Simulation summary

NaCl-type SnSe, (001) face, 12.0 Å film by SCAN => ionization energy 4.2 eV; vs expt.: SnSe (orthorhombic (GeS-type, Pnma)): ionisation energy = 4.92 eV ((100) face, XPS secondary cut-off)
GeSi9 (R3m), neutral Si-on-Ge antisite, 40-atom cell, Si-rich by r2SCAN (remark: doubtful: it includes the strain energy of another functional's geometry) => formation energy 0.0 eV
stishovite (SiO2) (P42/mnm), (110) face, 8.9 Å film by GLLB-SC => calculated smallest direct gap 6.930 eV; vs expt.: bulk SiO2 (P42/mnm): optical gap = 8.75 eV (single crystal, 290 K, optical absorption threshold)
Hg2GeO4 (Fddd) by HSE06@PBE => calculated band gap 1.9 eV
Pt2O2SeS (Pm) by HSE06@PBE => calculated band gap 0.9 eV
BiSbTe3 (R3m), two-dimensional crystal, 1 layer by PBE+D3(BJ) (remark: doubtful) => electron affinity 4.2 eV
Ge2BiSbTe5 (Cm) by HSE06 => calculated band gap 0.2 eV
TaW6 (Fmmm), (010) face, 4.5 Å film by PBEsol => surface energy 3.3 J/m2
Hf3Ti3N4O6 (Amm2), point defect P_O (next to 1 Hf and 2 Ti), 1 in 18 by r²SCAN+D3(BJ) (remark: doubtful: it includes the strain energy of another functional's geometry) => substitution energy 6.5 eV
SrPbCl4 (R-3m), (11-20) face, 5.0 Å film by PBE => ionization energy 7.0 eV
Cs2O, (11-20) film, about 8 Å thick by HSE06@PBE => calculated smallest direct gap 1.904 eV
MoSTe (P63mc) by PBE+D3(BJ) => volume 20 Å³/atom
NiCuAl2 (Imm2), (100) face, 5.5 Å film by PBEsol (remark: doubtful) => density of states within about 0.2 eV of the Fermi level 0.293 states/eV per atom
AuCuSn2 (Pnnm) by PBE+D3(BJ) => density of states within about 0.2 eV of the Fermi level 0.324 states/eV per atom
Sn2AsP (P4/mmm) by PBE => calculated band gap 0.0 eV
TiVCN (P4/mmm), neutral point defect v_N, 32-atom cell, from the pure elements by PBEsol => formation energy 2.6 eV